DFT results

1. SrCuSb (No. 129), using the SrCuBi cell parameters: PBEsol density of states within about 0.2 eV of the Fermi level 0.145 states/eV per atom, Poisson's ratio (Hill average) 0.236, longitudinal speed of sound in a polycrystal 3.445 km/s, transverse speed of sound in a polycrystal 2.024 km/s, elastic Debye temperature 224.5 K [observed: unstrained SrCuSb (P63/mmc): longitudinal speed of sound 4.237 km/s (polycrystal, 295 K, ultrasonic pulse), transverse speed of sound 2.5 km/s (polycrystal, 295 K, ultrasonic pulse), Debye temperature 279 K (polycrystal, from elastic constants, from room-temperature ultrasonic sound velocities)]
2. TiCu2 (Cmcm): vdW-DF3-opt1 density of states within about 0.2 eV of the Fermi level 0.566 states/eV per atom
3. CuPbS$_3$ (No. 11): MS0 (remark: doubtful: the cell's symmetry or starting geometry may have kept it from a lower structure) density of states within about 0.2 eV of the Fermi level 0.423 states/eV per atom
4. LaZrAgN (No. 63): OFR2 density of states within about 0.2 eV of the Fermi level 0.603 states/eV per atom
5. YCuSi (No. 129): LDA (VWN) density of states within about 0.2 eV of the Fermi level 0.386 states/eV per atom
6. Ti4TaC5 (I4/m), at 10 GPa: HSEsol+SOC density of states within about 0.2 eV of the Fermi level 0.153 states/eV per atom
7. Pd$_2$Ni$_3$B$_2$ (No. 12): PBEsol density of states within about 0.2 eV of the Fermi level 0.454 states/eV per atom
8. 1T-vanadium(IV) telluride: rev-vdW-DF2 density of states within about 0.2 eV of the Fermi level 0.741 states/eV per atom, mean Fermi velocity 2.863 10⁵ m/s, spin polarisation near the Fermi level 6.47 %, largest spin moment on one atom 0.787 μB, orbital moment of the most magnetic element -0.010 μB
9. Mo (molybdenum), +1.2% [001] uniaxial strain: r²SCAN density of states within about 0.2 eV of the Fermi level 0.572 states/eV per atom, mean Fermi velocity 8.317 10⁵ m/s, energy relative to the unstrained cell 3.009 meV/atom, uniaxial stress, positive in tension 5.034 GPa
10. Pd$_5$AuSb (No. 123): HSE06 density of states within about 0.2 eV of the Fermi level 0.334 states/eV per atom
11. Ga$_5$N$_3$As$_2$ (No. 160), using the Ga$_5$N$_3$P$_2$ cell parameters: MVS density of states within about 0.2 eV of the Fermi level 0.049 states/eV per atom
12. WPd2NiGe2 (P-4m2): r²SCAN density of states within about 0.2 eV of the Fermi level 0.963 states/eV per atom